Calculations on WC-type niobium nitride (-2.4% (0001) biaxial strain) with r²SCAN yield a volume of 10.4 Å³ per atom. Experimentally, unstrained NbN (P-6m2) has a volume of 10.44 Å³/atom (diffraction). Calculations on SnGe3Se3Te in Pm (-1.5% biaxial strain in the (001) plane) with rev-vdW-DF2 yield a computed band gap of 0.20 eV. With PBEsol, we obtain for a nanosheet of InSb₃Te₆ (remark: doubtful) an electron affinity of 4.82 eV. With PBEsol, we obtain for Li2MnF4 in Cmmm (+2% biaxial strain in the (001) plane) a largest spin moment on one atom of 4.546 μB, an energy relative to the unstrained cell of 1.881 meV/atom and a mean in-plane stress, positive in tension of 1.840 GPa. With PET-OMAD-S (machine-learned potential), we obtain for trigonal ZnCdS₂ in P3m1, trigonal a volume of 21.9 Å³ per atom. With PBEsol, we obtain for trigonal In₃BP₃Sb in P3m1, trigonal an energy of formation of 0.23 eV per atom. Calculations on trigonal MoZrN₂ in P-3m1, trigonal with LAK yield a density of states within about 0.2 eV of the Fermi level of 0.291 states/eV per atom and a mean Fermi velocity of 3.728 10⁵ m/s. Calculations on SnSi4Ge5 in I-4m2 (-3.6% biaxial strain in the (001) plane) with r²SCAN yield a volume of 21.6 Å³ per atom.